Simulation summary

Bi2STeCl2 (#156), -1% strain applied along the [0001] axis; HSE06+D3 (remark: without LO-TO splitting); highest zone-center phonon: 252 cm⁻¹
YCoP2 (#119); hybrid DFT (HSE06) (remark: without LO-TO splitting); highest zone-center phonon: 390 cm⁻¹
Ga2Sc3N5 (#160); DFT-PBEsol (remark: without LO-TO splitting); highest zone-center phonon: 702 cm⁻¹
rock-salt titanium(IV) carbide (#225), +1.5% strain along [110], no Poisson relaxation; DFT (LDA) (remark: without LO-TO splitting); highest zone-center phonon: 551 cm⁻¹
GaAl3AsSb3 (#38), at 2 GPa; hybrid DFT (HSE06) (remark: without LO-TO splitting); highest zone-center phonon: 367 cm⁻¹
BaLa2O3 (P-3m1); DFT-PBEsol (remark: without LO-TO splitting); highest zone-center phonon: 327 cm⁻¹
chalcopyrite lithium indium disulfide; PET-OMAD-S (machine-learned potential) (remark: without LO-TO splitting); highest zone-center phonon: 376 cm⁻¹; vs experiment: LiInS2 (Pna21): highest zone-centre phonon 400 cm⁻¹ (at room temperature, by infrared reflectivity, on a single crystal)
Sr2MgP2 (#36); DFT (r2SCAN) (remark: without LO-TO splitting); highest zone-center phonon: 325 cm⁻¹
WTaAl2 (#65); hybrid DFT (HSE06) (remark: without LO-TO splitting); highest zone-center phonon: 361 cm⁻¹
B2 PdAl (#221); MACE-MPA-0 (machine-learned potential) (remark: without LO-TO splitting); highest zone-center phonon: 210 cm⁻¹
LaAgCuIn3 (P-6m2); PET-MAD-S 1.6 (machine-learned potential) (remark: without LO-TO splitting); highest zone-center phonon: 218 cm⁻¹
CsO3Cl (#160); DFT-PBEsol (remark: without LO-TO splitting); highest zone-center phonon: 899 cm⁻¹